First-principles data

Formula  Symmetry  Case  Functional  Remark  Result  experiment
Pb2SnNb3O9  Cmmm, #65  -  r²SCAN  -  density of states within about 0.4 eV of the Fermi energy 0.372 states/eV per atom  -
ordered Hf0.5Zr0.5O2  Pc, #7  -  GGA-PBEsol  -  average volume per atom 11.1 Å3/atom  -
Pd6NiIn2  C2/m, #12  -  GGA-PBEsol  -  E_f -0.32 eV/atom  -
Bi2GaSbTe6  Pm, #6  -  rVV10  -  density of states within about 0.2 eV of the Fermi energy 0.185 states/eV per atom  -
Cd2SnMg2Se5  I4mm, #107  -  MACE-MPA-0 (machine-learned potential)  without LO-TO splitting  highest phonon wavenumber at q = 0 (without LO–TO splitting) 215 cm^-1  -
Co2Ir6Ni  Fmmm, #69  keeping the Co2Pt6Ni lattice  r²SCAN  -  calculated electronic band gap 0.00 eV  -
LaTaN2O  Fmmm  -  r²SCAN  -  calculated lowest direct band-gap energy E_dir 1.100 eV  LaTaN2O (alloy, Imma): band gap 2.0 eV (optical measurement)
C8H8BrNO2  P21, #4  -  HSE06+D3(BJ)  doubtful: it includes the strain energy of another functional's geometry  E_f -0.26 eV/atom  -
ordered Ba0.5Sr0.5O  P4/mmm, #123  -  HISS  -  average volume per atom 19.1 Å3/atom  -
SbSiSe  P4/nmm, #129  -  DFT-LDA  -  density of states within about 0.2 eV of the Fermi energy 0.579 states/eV per atom  -
Ca3PdGa3Ge2  P-62m  -  GGA-PBEsol  -  E_f -0.67 eV/atom  -
CdPd5Zn2  I4/mmm  -  r²SCAN  -  average volume per atom 15.1 Å3/atom  -
Ca2MnBr6  R-3, #148  -  GW (G₀W₀@HSE06)  -  calculated electronic band gap 6.24 eV  -
Ga4AlN2As3  R3m, #160  (0001) biaxial strain, ε = -1%  GGA-PBEsol  -  density of states within about 0.2 eV of the Fermi energy 0.084 states/eV per atom; strain-induced change in total energy 2.354 meV per atom; ⟨σ∥⟩ (tension positive) -1.898 GPa  -
CoAu3  Pm-3m, #221  -  DFT-LDA  not the ground state  density of states within about 0.2 eV of the Fermi energy 1.899 states/eV per atom; average electron speed at the Fermi level 1.671 10⁵ m/s; largest atomic spin magnetic moment 1.703 Bohr magnetons  -
MgCd3Zn2Se6  P3m1, #156  -  PET-OMAD-S+D3(BJ) (machine-learned potential)  -  average volume per atom 25.0 Å3/atom  -